HSE06 hybrid DFT run on AgIn2SnBi (P3m1) (remark: without LO-TO splitting) finished: top optical phonon = 128 cm⁻¹
r2SCAN meta-GGA run on monoclinic Ag2BaSiTe3Se (Cm, monoclinic) finished: hole mass (harmonic mean over directions) = 0.383 m_e, highest zone-centre vibration of the computed cell = 397.1 cm⁻¹
DFT-LDA run on hexagonal NiTi6As2 (P-62m, hexagonal) finished: volume = 14.8 Å³ per atom
DFT (PBEsol) run on monoclinic In2Au2S3Se (C2, monoclinic) finished: shear modulus (Hill average) = 14.59 GPa, Young's modulus (Hill average) = 38.17 GPa, Poisson's ratio (Hill average) = 0.308, longitudinal speed of sound in a polycrystal = 2.746 km/s, transverse speed of sound in a polycrystal = 1.447 km/s
PBEsol+DMFT run on AgRhO2 (P63/mmc) finished: largest lasting moment of a d shell in the paramagnet = 0.000 μB, largest instantaneous moment of a d shell = 1.000 μB
DFT (PBEsol) run on cubic AlZn3 (Pm-3m, cubic) finished: bulk modulus = 86 GPa
DFT (PBEsol) run on mazorite (Ba3P2O8) finished: volume = 14.4 Å³ per atom [experiment: volume 14.63 Å³/atom (300 K, diffraction)]
r2SCAN meta-GGA run on tetragonal AuPt2Hf (I4/mmm, tetragonal), -1% biaxial strain parallel to (001) finished: lowest optical phonon at the zone centre (negative if imaginary) = 107.9 cm⁻¹
DFT (PBEsol) run on trigonal ordered Zn0.5Hg0.5Te (P3m1, trigonal), (11-20) in-plane biaxial strain of +3%, no out-of-plane cell relaxation finished: lowest optical phonon at the zone centre (negative if imaginary) = 21.93 cm⁻¹
HSEsol run on CaLaAgGa (F-43m), on the lattice of CaLaCuGa finished: lowest optical phonon at the zone centre (negative if imaginary) = 82.33 cm⁻¹
DFT (PBEsol) run on La2Ni8SiGe (Immm) finished: volume = 14.1 Å³ per atom
HSE06+D3(BJ) run on monoclinic TiHf2S5Se (Cm, monoclinic) finished: bulk modulus = 47 GPa
PBEsol+DMFT run on orthorhombic niobium disilicide (Cmcm, orthorhombic) finished: largest lasting moment of a d shell in the paramagnet = 0.078 μB, largest instantaneous moment of a d shell = 1.706 μB, mass enhancement of the quasiparticles = 1.059
DFT-LDA run on Hg3ZnS4 (I-42m) finished: energy of formation = -0.44 eV per atom
DFT (PBEsol) run on monoclinic Au2Sr4AsP (P2/m, monoclinic) finished: energy of formation = -0.84 eV per atom
RPA@r2SCAN run on trigonal Al3GaN2As2 (P3m1, trigonal) finished: energy of formation = -0.49 eV per atom